Simulation summary

Formula & Symmetry & System & Theory & Result & measured \\
\hline
MoSi2-type OsAl$_2$ & - & - & DFT-PBEsol & elastic constant C$_{33}$ 354.9 GPa; elastic constant C$_{44}$ 195.5 GPa; Poisson's ratio (Hill) 0.200; longitudinal sound speed in the polycrystalline material 6.390 km s⁻¹; aggregate shear-wave velocity V$_S$ 3.914 km s⁻¹; Debye temperature from elastic wave velocities 536.8 K & - \\
trigonal Bi2 Cd1 O6 & P$\bar{3}$1m & - & DFT-PBEsol & elastic constant C$_{33}$ 101.6 GPa; elastic constant C$_{44}$ 31.09 GPa; Poisson's ratio (Hill) 0.342; longitudinal sound speed in the polycrystalline material 4.292 km s⁻¹; aggregate shear-wave velocity V$_S$ 2.104 km s⁻¹; Debye temperature from elastic wave velocities 290.9 K & - \\
CaCN2 & R-3m & - & DFT-PBEsol & elastic constant C$_{33}$ 212.8 GPa; elastic constant C$_{44}$ 6.92 GPa; Poisson's ratio (Hill) 0.378 & - \\
trigonal C4 Mo1 Si3 & P3m1 & - & GFN1-xTB (tight binding) & elastic constant C$_{33}$ 318.2 GPa; elastic constant C$_{44}$ 79.18 GPa; Poisson's ratio (Hill) 0.249; longitudinal sound speed in the polycrystalline material 8.681 km s⁻¹; aggregate shear-wave velocity V$_S$ 5.016 km s⁻¹; Debye temperature from elastic wave velocities 724.2 K & - \\
trigonal S2 Si1 & P3$_2$21 & - & DFT-PBEsol & elastic constant C$_{33}$ 111.8 GPa; elastic constant C$_{44}$ 26.46 GPa; Poisson's ratio (Hill) 0.287; longitudinal sound speed in the polycrystalline material 4.873 km s⁻¹; aggregate shear-wave velocity V$_S$ 2.663 km s⁻¹; Debye temperature from elastic wave velocities 320.4 K & - \\
NbZrTi2N4 & P4/mmm & - & DFT-PBEsol & elastic constant C$_{33}$ 606.4 GPa; elastic constant C$_{44}$ 131.8 GPa; Poisson's ratio (Hill) 0.250; longitudinal sound speed in the polycrystalline material 8.832 km s⁻¹; aggregate shear-wave velocity V$_S$ 5.099 km s⁻¹; Debye temperature from elastic wave velocities 773.9 K & - \\
Ge2SiC & P-4m2 & -1% uniaxial strain along [001] & DFT-PBEsol & elastic constant C$_{33}$ 204.2 GPa; elastic constant C$_{44}$ 95.75 GPa; strain energy E$_s$ 0.825 meV per atom; uniaxial stress σ (positive in tension) -1.636 GPa; Poisson's ratio (Hill) 0.229; longitudinal sound speed in the polycrystalline material 6.703 km s⁻¹ & - \\
tetragonal C1 Hf1 N2 Zr2 & I4/mmm & - & DFT-PBEsol & elastic constant C$_{33}$ 564.8 GPa; elastic constant C$_{44}$ 155.5 GPa; direction-averaged ω$_p$ 6.798 eV; in-plane Drude plasma frequency 7.194 eV; ħω_p,c 5.929 eV; (ρλ)_avg over directions 9.846 10⁻¹⁶ Ω m² & - \\
ScYN2 & R3m & - & DFT-PBE & elastic constant C$_{33}$ 210.9 GPa; elastic constant C$_{44}$ 26.86 GPa; Poisson's ratio (Hill) 0.371; longitudinal sound speed in the polycrystalline material 6.450 km s⁻¹; aggregate shear-wave velocity V$_S$ 2.916 km s⁻¹; Debye temperature from elastic wave velocities 385.4 K & - \\
trigonal C3 Hf2 Ti1 & P$\bar{3}$m1 & - & DFT-r2SCAN & elastic constant C$_{33}$ 490.6 GPa; elastic constant C$_{44}$ 191.6 GPa; Poisson's ratio (Hill) 0.196; longitudinal sound speed in the polycrystalline material 6.920 km s⁻¹; aggregate shear-wave velocity V$_S$ 4.256 km s⁻¹; Debye temperature from elastic wave velocities 615.4 K & - \\
hexagonal B1 N1 & P$\bar{6}$m2 & pressure: 6 GPa & rev-vdW-DF2 & elastic constant C$_{33}$ 92.11 GPa; elastic constant C$_{44}$ 13.43 GPa; Poisson's ratio (Hill) 0.240 & B1 N1 (cubic, F-43m) at ambient pressure: Poisson's ratio 0.12 \\
rhombohedral Al1 C1 N1 Zr1 & R3m & - & DFT-PBEsol & elastic constant C$_{33}$ 448.5 GPa; elastic constant C$_{44}$ 75.33 GPa; Poisson's ratio (Hill) 0.302; longitudinal sound speed in the polycrystalline material 8.083 km s⁻¹; aggregate shear-wave velocity V$_S$ 4.303 km s⁻¹; Debye temperature from elastic wave velocities 646.9 K & - \\
trigonal Ga1 H1 Sn1 Sr1 & P3m1 & under uniaxial strain of +4.5% in the [0001] direction & DFT-PBEsol & elastic constant C$_{33}$ 48.13 GPa; elastic constant C$_{44}$ 26.24 GPa; strain energy E$_s$ 6.067 meV per atom; uniaxial stress σ (positive in tension) 2.040 GPa; Poisson's ratio (Hill) 0.197; longitudinal sound speed in the polycrystalline material 3.905 km s⁻¹ & - \\
tetragonal Cd1 S2 Zn1 & P$\bar{4}$m2 & +2.4% biaxial strain parallel to (001) & DFT-PBEsol & elastic constant C$_{33}$ 78.24 GPa; elastic constant C$_{44}$ 34.14 GPa; strain energy E$_s$ 4.458 meV per atom; average in-plane stress (tensile positive) 1.461 GPa; Poisson's ratio (Hill) 0.336; longitudinal sound speed in the polycrystalline material 4.632 km s⁻¹ & - \\
trigonal Ge1 Si3 & P3m1 & - & DFT-PBEsol & elastic constant C$_{33}$ 200.7 GPa; elastic constant C$_{44}$ 46.10 GPa; Poisson's ratio (Hill) 0.226; H$_V$ (empirical estimate) 8.849 GPa; longitudinal sound speed in the polycrystalline material 7.239 km s⁻¹; aggregate shear-wave velocity V$_S$ 4.305 km s⁻¹ & - \\
IrPtNiAl3 & P4mm & - & DFT-PBEsol & elastic constant C$_{33}$ 230.6 GPa; elastic constant C$_{44}$ 116.1 GPa; direction-averaged ω$_p$ 5.275 eV; in-plane Drude plasma frequency 5.359 eV; ħω_p,c 5.103 eV; (ρλ)_avg over directions 12.80 10⁻¹⁶ Ω m² & - \\
tetragonal Cd2 Te3 Zn1 & I$\bar{4}$m2 & - & DFT-PBEsol & elastic constant C$_{33}$ 58.61 GPa; elastic constant C$_{44}$ 22.79 GPa; Poisson's ratio (Hill) 0.333; longitudinal sound speed in the polycrystalline material 3.380 km s⁻¹; aggregate shear-wave velocity V$_S$ 1.692 km s⁻¹; Debye temperature from elastic wave velocities 178.0 K & - \\
CdHgS2 & P3m1 & - & DFT-PBEsol & elastic constant C$_{33}$ 93.82 GPa; elastic constant C$_{44}$ 13.85 GPa; Poisson's ratio (Hill) 0.376; longitudinal sound speed in the polycrystalline material 3.646 km s⁻¹; aggregate shear-wave velocity V$_S$ 1.627 km s⁻¹; Debye temperature from elastic wave velocities 186.5 K & - \\
AlB2-type LuB$_2$ & P6/mmm & - & revPBE+D3(BJ) & elastic constant C$_{33}$ 373.2 GPa; elastic constant C$_{44}$ 198.9 GPa; Poisson's ratio (Hill) 0.117; longitudinal sound speed in the polycrystalline material 6.639 km s⁻¹; aggregate shear-wave velocity V$_S$ 4.373 km s⁻¹; Debye temperature from elastic wave velocities 646.4 K & - \\
hexagonal Co6 Ta1 Ti1 & P$\bar{6}$m2 & - & DFT-PBEsol & elastic constant C$_{33}$ 486.8 GPa; elastic constant C$_{44}$ 114.4 GPa; Poisson's ratio (Hill) 0.291; longitudinal sound speed in the polycrystalline material 6.284 km s⁻¹; aggregate shear-wave velocity V$_S$ 3.410 km s⁻¹; Debye temperature from elastic wave velocities 504.8 K & - \\
Hf2NbCN2 & P3m1 & - & DFT-PBEsol & elastic constant C$_{33}$ 475.5 GPa; elastic constant C$_{44}$ 216.9 GPa; direction-averaged ω$_p$ 6.659 eV; in-plane Drude plasma frequency 7.001 eV; ħω_p,c 5.915 eV; (ρλ)_avg over directions 9.030 10⁻¹⁶ Ω m² & - \\
trigonal Hg1 Mg1 Se2 & P3m1 & - & DFT-PBEsol & elastic constant C$_{33}$ 74.02 GPa; elastic constant C$_{44}$ 11.53 GPa; Poisson's ratio (Hill) 0.371; longitudinal sound speed in the polycrystalline material 3.415 km s⁻¹; aggregate shear-wave velocity V$_S$ 1.545 km s⁻¹; Debye temperature from elastic wave velocities 171.6 K & - \\
delafossite CuScO2 & R-3m & - & DFT-PBEsol & elastic constant C$_{33}$ 392.2 GPa; elastic constant C$_{44}$ 18.77 GPa; Poisson's ratio (Hill) 0.359; longitudinal sound speed in the polycrystalline material 6.740 km s⁻¹; aggregate shear-wave velocity V$_S$ 3.162 km s⁻¹; Debye temperature from elastic wave velocities 455.3 K & - \\
tetragonal Mo2 Pt1 Ta1 & P4$_2$/mmc & - & DFT-PBEsol & elastic constant C$_{33}$ 485.4 GPa; elastic constant C$_{44}$ 57.58 GPa; Poisson's ratio (Hill) 0.339; longitudinal sound speed in the polycrystalline material 5.192 km s⁻¹; aggregate shear-wave velocity V$_S$ 2.564 km s⁻¹; Debye temperature from elastic wave velocities 341.6 K & - \\
tetragonal C3 Si2 Ta1 & I$\bar{4}$m2 & - & DFT-PBEsol & elastic constant C$_{33}$ 319.8 GPa; elastic constant C$_{44}$ 79.09 GPa; Poisson's ratio (Hill) 0.331; longitudinal sound speed in the polycrystalline material 6.993 km s⁻¹; aggregate shear-wave velocity V$_S$ 3.516 km s⁻¹; Debye temperature from elastic wave velocities 519.0 K & - \\
ZrVN & P4/nmm & - & DFT-r2SCAN & elastic constant C$_{33}$ 442.3 GPa; elastic constant C$_{44}$ 136.5 GPa; Poisson's ratio (Hill) 0.239; longitudinal sound speed in the polycrystalline material 7.939 km s⁻¹; aggregate shear-wave velocity V$_S$ 4.648 km s⁻¹; Debye temperature from elastic wave velocities 656.7 K & - \\
tetragonal Cd1 Se2 Zn1 & P$\bar{4}$m2 & under uniaxial strain of -3% in the [001] direction & DFT-PBEsol & elastic constant C$_{33}$ 72.39 GPa; elastic constant C$_{44}$ 28.54 GPa; strain energy E$_s$ 2.563 meV per atom; Poisson's ratio (Hill) 0.349; longitudinal sound speed in the polycrystalline material 3.951 km s⁻¹; aggregate shear-wave velocity V$_S$ 1.902 km s⁻¹ & - \\
Al2NP & P-4m2 & - & DFT (LDA) & elastic constant C$_{33}$ 169.2 GPa; elastic constant C$_{44}$ 87.65 GPa; Poisson's ratio (Hill) 0.292; H$_V$ (empirical estimate) 9.480 GPa; longitudinal sound speed in the polycrystalline material 8.673 km s⁻¹; aggregate shear-wave velocity V$_S$ 4.699 km s⁻¹ & - \\
CdInGaTe4 & I-4 & - & DFT-PBEsol & elastic constant C$_{33}$ 42.90 GPa; elastic constant C$_{44}$ 21.60 GPa; Γ-point frequency of the computational cell's topmost phonon branch 211.0 1/cm; ΔE$_{mix}$ vs. I$\bar{4}$ CdIn$_2$Te$_4$ and I$\bar{4}$ CdGa$_2$Te$_4$ -3.549 meV per atom; Poisson's ratio (Hill) 0.264; longitudinal sound speed in the polycrystalline material 2.958 km s⁻¹ & - \\
BaCO3 & R3m & +1.5% uniaxial strain along [0001] & DFT-PBEsol & elastic constant C$_{33}$ 40.33 GPa; elastic constant C$_{44}$ 19.77 GPa; strain energy E$_s$ 0.147 meV per atom; uniaxial stress σ (positive in tension) 0.364 GPa; Poisson's ratio (Hill) 0.287; longitudinal sound speed in the polycrystalline material 4.268 km s⁻¹ & - \\
wurtzite InP & - & - & DFT-PBEsol & elastic constant C$_{33}$ 130.0 GPa; elastic constant C$_{44}$ 26.43 GPa; Poisson's ratio (Hill) 0.294; H$_V$ (empirical estimate) 4.818 GPa; longitudinal sound speed in the polycrystalline material 4.785 km s⁻¹; aggregate shear-wave velocity V$_S$ 2.586 km s⁻¹ & InP (F-43m): Poisson's ratio 0.292 (isotropic average of measured elastic constants), transverse speed of sound 3.08 km/s; InP (cubic, F-43m): Knoop hardness 430 kgf/mm²; InP (zincblende, F-43m): longitudinal speed of sound 5.13 km/s (300 K) \\
tetragonal In1 N2 Sc1 & P4/mmm & - & DFT-PBEsol & elastic constant C$_{33}$ 309.9 GPa; elastic constant C$_{44}$ 130.1 GPa; Poisson's ratio (Hill) 0.242; longitudinal sound speed in the polycrystalline material 7.368 km s⁻¹; aggregate shear-wave velocity V$_S$ 4.296 km s⁻¹; Debye temperature from elastic wave velocities 621.8 K & - \\